## monoclinic tungsten diarsenide (#12)
DFT-r2SCAN results
average DOS within approximately ±0.4 eV of the Fermi level: 0.379 states/eV per atom

## Cs4Ag2PBi (Amm2), neutral Ag vacancy, 32-atom cell
DFT-HSE06 results
remark: doubtful: a missing or small moment may come from starting with too little spin, or none
computed widest band gap in the vicinity of the Fermi level: 1.219 eV

## Zr₃O, (112̄0) thin film, thickness ~11 Å, Hf replacing the outermost Zr atoms
DFT-r2SCAN results
average DOS within approximately ±0.2 eV of the Fermi level: 0.693 states/eV per atom

## tetragonal Ta₂Nb₂Ru (#139), Sc-for-Ta substitution (Sc_{Ta}), substitution level 1/10
DFT-PBEsol results
average DOS within approximately ±0.4 eV of the Fermi level: 0.688 states/eV per atom

## Pd6Cu2Ge (C2/m), Ga substituting for Ge, 1 in 4
DFT-r2SCAN results
a-axis length: 8.225 angstrom
b: 3.988 angstrom
unit-cell edge length c: 7.920 angstrom
mean dopant-site bond length (CN = 12): 2.718 angstrom
ΔV_atom/V_atom: -0.123 %

## monoclinic Ti₂Ta₂C₃ (#12)
DFT-r2SCAN results
ΔE_f: -0.93 eV/atom

## orthorhombic Ba₃SrBi₂S (#71)
AM05 results
remark: doubtful
harmonic mean of the directional hole effective masses: 0.451 m_e

## cubic TaCo₄Ag (#216), neutral Ag antisite on the Ta site (Ag_{Ta}), supercell size: 24 atoms, reference: pure elements
DFT-r2SCAN results
ΔE_f: 1.29 eV

## tetragonal BaLaTi₂O₆ (#123), neutral vacancy on the O sublattice (V_{O}) (site 2 of 3), supercell size: 30 atoms, reference: pure elements
DFT-r2SCAN results
ΔE_f: 5.94 eV

## β-magnesium molybdate, Ta-for-Mg substitution (Ta_{Mg}) (site 2 of 2), substitution level 1/4
MVS results
remark: doubtful: the moment doesn't fit the electron count, so bands are partly filled on this k-mesh
total magnetization of the cell: 2.06 μB
largest local magnetic moment (spin contribution): 0.751 μB

## tetragonal SrCa₂Au (110) (#99), 8.0 Å thick film
DFT-HSE06 results
computed VBM–CBM gap: 0.00 eV

## monoclinic Ti₂ZrMoSe₆S₂ (#5)
r2SCAN+rVV10 results
magnetic moment: 0.18 μB/atom

## tetragonal TaW₃GeSi₇ (#99), Nb-for-W substitution (Nb_{W}) (next to 10 Si), doped with 8.33% niobium
rev-vdW-DF2 results
average DOS within approximately ±0.4 eV of the Fermi level: 0.232 states/eV per atom

## orthorhombic La₂NiGaSi₂ (010) (#44), 4.2 Å thick film
DFT-HSE06 results
vacuum work function: 2.82 eV

## MnPt5Ni6 (Cmmm)
GAM results
magnetic moment: 0.81 μB/atom

## pyrite-type magnesium peroxide, Ag-for-Mg substitution (Ag_{Mg}), substitution level 1/16
DFT-r2SCAN results
total magnetization of the cell: 1 μB
largest local magnetic moment (spin contribution): 0.403 μB

## orthorhombic RbUAuTe₃ (#63)
DFT-HSE06 results
magnetic moment: 0.33 μB/atom

## Sc2Co3Al (P63/mmc)
MACE-MPA-0 (machine-learned potential) results
G_VRH: 34.89 GPa
Young's modulus (Voigt–Reuss–Hill average): 95.35 GPa
elastic stiffness c11: 204.7 GPa
elastic stiffness c12: 85.65 GPa
elastic stiffness c13: 82.93 GPa
elastic stiffness c33: 165.8 GPa

## 2H-silver aluminum oxide, W-for-Ag substitution (W_{Ag}), substitution level 1/8
r2SCAN+rVV10 results
substitution energy E_sub: 3.02 eV

## Pt2Pd4In (C2/m), (001) surface, 12.5 Å film
PET-MAD-S 1.6 (machine-learned potential) results
E_surf: 2.15 J/m2

## trigonal barium metatantalate (112̄0) (#162), 5.3 Å thick film
BEEF-vdW results
IP: 6.54 eV

## trigonal InAl₂ (#164)
AM05 results
average DOS within approximately ±0.4 eV of the Fermi level: 0.417 states/eV per atom

## tetragonal Ta₅Ru₃ (110) (#123), 6.7 Å thick film
HISS results
average DOS within approximately ±0.2 eV of the Fermi level: 0.543 states/eV per atom

## hexagonal LaCoZn (#189)
r2SCAN+rVV10 results
ΔE_f: -0.05 eV/atom

## orthorhombic HfAuIn (#63)
SOGGA11 results
average DOS within approximately ±0.4 eV of the Fermi level: 0.365 states/eV per atom

## tetragonal SmCu₂Sn₂ (100) (#129), 6.6 Å thick film
PET-OMat-S (machine-learned potential) results
E_surf: 0.90 J/m2

## tetragonal La₅Cu₄Zn (110) (#123), 10.2 Å thick film
HSEsol results
average DOS within approximately ±0.2 eV of the Fermi level: 0.821 states/eV per atom

## RhCuZn6 (Pmm2), neutral Cu vacancy, 32-atom cell
DFT-r2SCAN results
average outward breathing displacement of the defect's nearest neighbours: -0.017 angstrom
maximum host-atom displacement Δr_max: 0.097 angstrom

## monoclinic hafnium dioxide, Y-for-Hf substitution (Y_{Hf}), doped with 12.5% yttrium
DFT-r2SCAN results
computed widest band gap in the vicinity of the Fermi level: 4.463 eV
computed HOMO-LUMO energy gap ΔE_HL: 0.000 eV
experiment: undoped HfO2 (P21/c): band gap = 5.9 eV

## cubic gadolinium titanate (#227), Hf-for-Gd substitution (Hf_{Gd}), substitution level 1/8
DFT-HSE06 results
computed widest band gap in the vicinity of the Fermi level: 3.930 eV
computed HOMO-LUMO energy gap ΔE_HL: 0.465 eV
total magnetization of the cell: 48 μB
largest local magnetic moment (spin contribution): 6.923 μB
experiment: undoped Gd2Ti2O7 (cubic pyrochlore, Fd-3m): band gap = 3.5 eV

## tetragonal YbGa₂Al₂ (#139)
DFT-r2SCAN results
remark: doubtful
average DOS within approximately ±0.2 eV of the Fermi level: 0.395 states/eV per atom

## triclinic Au₄InSi (#2)
DFT-PBEsol results
remark: without LO-TO splitting
highest phonon wavenumber at q = 0 (without LO–TO splitting): 332 cm^-1